First-principles data

Task: estimate the r2SCAN meta-GGA result for Cu2 Ga1 Mn1 [No. 225].
Answer: calculated E_g 0.00 eV

As measured, bulk Rb (Im-3m) has a band gap of 0 eV (a metal, no gap).
Q: What does MS1 give for the (001) surface of Rb (rubidium) [No. 139] (10.7 Å film)?
A: The calculated E_g is 0.00 eV.